Simulation summary

We ran HSE06 on PaRbSe3 (P6_3/mmc) and found that its theoretical least direct gap is 1.29 eV and its theoretical band gap with spin-orbit coupling is 1.28 eV.
We ran PBE on MnRb2Se2 (Ibam) and found that its volume is 33 Å³/atom. Experiment gives it a volume of 33.13 Å³/atom (diffraction).
When PtBaO3 (C2/m) is calculated with r²SCAN, the volume is 15 Å³/atom.
When TiCrAs (I4/mmm) is calculated with r²SCAN, the largest atomic moment is 2.70 μB, the magnetisation is 0.00 T, the size of the spin polarisation at Fermi level is 0.0 % and the lead of parallel spins over the best other order is -229.6 meV per magnetic atom.
We ran PBE on CrCl2 (Pnnm) and found that its formation energy is -1.0 eV/atom. Experimentally, it has a formation enthalpy of -94.5 kcal/mol (orthorhombic, 298 K).
We ran r2SCAN with spin-orbit coupling on cubic perovskite RbGeBr3 and found that its inversion energy by r2SCAN (negative if inverted) is 0.30 eV.
We ran r²SCAN on MoPaAlO7 (R3m) and found that its volume is 22 Å³/atom.
We ran r2SCAN+U on Cs3NiO6 (P-1) and found that its volume is 23 Å³/atom.
When TaVOs4Ga2 (P4/mmm) is calculated with PBE, the formation energy is -0.2 eV/atom.
We ran r²SCAN on GaPd2Gd (Pnma) and found that its formation energy is -0.9 eV/atom.
We ran r²SCAN on Sn5Sr3 (Cmcm) and found that its volume is 32 Å³/atom. In the lab, Sn5Sr3 (Cmcm) shows a volume of 30.90 Å³/atom (diffraction).
We ran r²SCAN on Os2LiNaO6 (R32) and found that its net magnetic moment is 0.0 μB/atom.
When Au3V (Pm-3m) is calculated with PBE, the net magnetic moment is 0.0 μB/atom.
When ZrSrF6 (Cmme) is calculated with r²SCAN, the volume is 14 Å³/atom.
When V6GeSe (Pm-3) is calculated with PBE, the bulk modulus is 186 GPa.
We ran r²SCAN on Mn2ZnO3 (P-4m2) and found that its formation energy is -1.8 eV/atom.
We ran r2SCAN+rVV10 on AuCrS2 (R-3m) and found that its formation energy is -0.7 eV/atom.
When Co2LiP (Fm-3m) is calculated with PBE, the net magnetic moment is 0.0 μB/atom.
We ran r²SCAN on FeMnC (P2/m) and found that its largest atomic moment is 2.30 μB, its magnetisation is 1.77 T, its size of the spin polarisation at Fermi level is 41 % and its lead of parallel spins over the best other order is 41 meV per magnetic atom.
When YbClF (P4/nmm) is calculated with PBE, the net magnetic moment is 0.0 μB/atom.
We ran HSE06 on BiPoF (P-3m1) and found that its theoretical least direct gap is 0.53 eV.
We ran r²SCAN on LuBiB2O6 (P-1) and found that its theoretical least direct gap is 3.63 eV.
When Cu2Mg2SbP (Pmc2_1) is calculated with r²SCAN, the volume is 17 Å³/atom.
We ran r2SCAN+U on Co2Na3O5 (C2) and found that its net magnetic moment is 0.0 μB/atom.